Computed values

Compound  Symmetry  System  expt.  Method  Theoretical E_gap [eV]
AuPdAgIn  Pmmm  -  -  DFT-HSE06  0.00
ordered InP0.8Sb0.2  Imm2  biaxial ε∥ = -2.4%, (100) plane  -  DFT-HSE06  0.98
LiIrS2  P-3m1  -  -  mBEEF  1.55
Cs2TlCl3  Immm  -  -  DFT (LDA)  3.65
CdZn2S3  I-4m2  +3% biaxial strain in the (001) plane  -  DSH  3.12
Na2LiNb3O6  Cm  -  -  LMBJ  2.02
1T-PtTe2  -  uniaxial [11-20] strain of -1%  PtTe2 (layered 1T, P-3m1): band gap 0.5 eV (monolayer, scanning tunneling spectroscopy)  HSE12+SOC  0.00
WSe4  P4/mcc  -  -  SCAN  0.00
Co2Al2SnSi  Imma  -  -  PBEsol+DMFT  0.00
chalcopyrite BeSnAs2  -  -  -  sX-LDA  1.08
BiP3  R3  -  -  QSGW  1.18
ordered Sn0.5Ge0.5  Pmma  at p = 4 GPa  -  DFT-HSE06  0.00
BaSrCdP2  Cmc2_1  using the BaSrZnP2 cell parameters  -  LDA+U  0.80
YAgSi  P63mc  -  -  MS-PBEl  0.00
HfIr  P4/mmm  -  -  MS2  0.00
Sn3TeSe5  R3  +1.5% biaxial strain in the (0001) plane, other dimensions held  -  DFT-HSE06  0.93